Simulation summary

MoRuCo (space group P63/mmc), +2.25% uniaxial strain along [1-100] / vdW-DF2 / theoretical E_gap: 0.00 eV
Nb₃Se (space group Pm3̄n) / PBEsol+DMFT / theoretical E_gap: 0.00 eV
NbVReMoB₄ (space group Amm2), under biaxial strain of +0.5% in the (100) plane / DFT-PBEsol / theoretical E_gap: 0.00 eV
ScZrP₂ (space group Fd3̄m) / BLYP / theoretical E_gap: 0.00 eV
Pt₂In₃ (space group P3̄m1), -3% uniaxial deformation along [112̄0], cell otherwise fixed / DFT-PBEsol / theoretical E_gap: 0.00 eV
In5GaP4Sb2 (space group Cm), +0.8% biaxial strain in the (001) plane / DFT-HSE06 / theoretical E_gap: 0.46 eV
TaNbCr2Mo2 (space group Imm2) / DFT-r2SCAN / theoretical E_gap: 0.00 eV
VIr₄Fe₃ (space group I4/mmm) / DFT-PBEsol (remark: not the ground state; doubtful: it relaxed to a cell whose proportions differ from the given one's by over 8%) / theoretical E_gap: 0.00 eV
Ti₃Te₄ (space group R3̄), under biaxial strain of +2% in the (0001) plane / DFT (LDA) / theoretical E_gap: 0.00 eV
Mo₃NbW₂Ag₂ (space group Pmm2), at 3 gigapascals / DFT (LDA) / theoretical E_gap: 0.00 eV
RuCoNi2Si8 (space group R-3m), -1% uniaxial strain along [1-100] / DFT-HSE06 / theoretical E_gap: 0.00 eV
NaInAsH (space group P6₃mc) / DFT-PBEsol / theoretical E_gap: 0.86 eV
BaZrTi2O7 (space group C2) / DSH / theoretical E_gap: 6.89 eV
orthorhombic lanthanum tantalate, strained +1.5% in shear between [001] and [100] / mBJ / theoretical E_gap: 4.37 eV
Ba₂LaCoO₆ (space group Fm3̄m), under biaxial strain of +2% in the (001) plane / DFT-PBEsol / theoretical E_gap: 0.00 eV
CaMoN₂ (space group Pmmn) / DFT-HSE06 / theoretical E_gap: 0.00 eV
SrWPO₂ (space group P4/mmm), at 4 gigapascals / mBEEF / theoretical E_gap: 0.00 eV
MgZn2O3 (space group I-4m2), -1% biaxial strain in the (110) plane / HSE06@PBE / theoretical E_gap: 3.24 eV [lab value: MgZn2O3 (alloy, P63mc): band gap = 3.99 eV (film, optical transmission)]
calcium thiosilicate (Ca₂SiS₄) (space group P2₁/m), using the Sr₂SiS₄ cell parameters / DFT-HSE06 / theoretical E_gap: 3.79 eV
strontium peroxide (SrO₂) (space group I4/mmm) / DFT (LDA) / theoretical E_gap: 2.58 eV
H₈NC₃Cl (space group P2₁/c), +2.4% uniaxial deformation along [010], cell otherwise fixed / DFT-HSE06 / theoretical E_gap: 6.92 eV
HfTi₂VO₈ (space group C222), (100) plane strained biaxially by +1.6%, remaining dimensions unchanged / DFT-PBEsol / theoretical E_gap: 0.00 eV
NaBaAgHfS4 (space group P-42c) / PBEsol0 / theoretical E_gap: 3.26 eV
rhombohedral barium bismuthate (space group R3̄), -3% uniaxial deformation along [0001], cell otherwise fixed / DFT-PBEsol / theoretical E_gap: 0.15 eV
In₂TiF₆ (space group P3̄m1), [11̄00] axis strained uniaxially by +0.8% / N12-SX / theoretical E_gap: 3.87 eV
Sr₃ZrFeRuO₉ (space group P3m1) / mBEEF / theoretical E_gap: 0.00 eV
Cr₂MoZn₁₂ (space group I4/m), using the Cr₂MoAu₁₂ cell parameters / DFT-PBEsol / theoretical E_gap: 0.00 eV
In₄GeSb₂Se (space group I4̄2m) / DFT-HSE06 / theoretical E_gap: 0.22 eV
TaMo₃Se₇Te (space group P3m1) / OFR2 / theoretical E_gap: 0.00 eV
Al₂Hf₂O₇ (space group C2/m) / r²SCAN50 / theoretical E_gap: 8.60 eV
stannite Cu₂HgSiTe₄ / DFT-HSE06 / theoretical E_gap: 0.87 eV
Y₂PtAuGa₄Al₈ (space group I4/mmm) / mBEEF / theoretical E_gap: 0.00 eV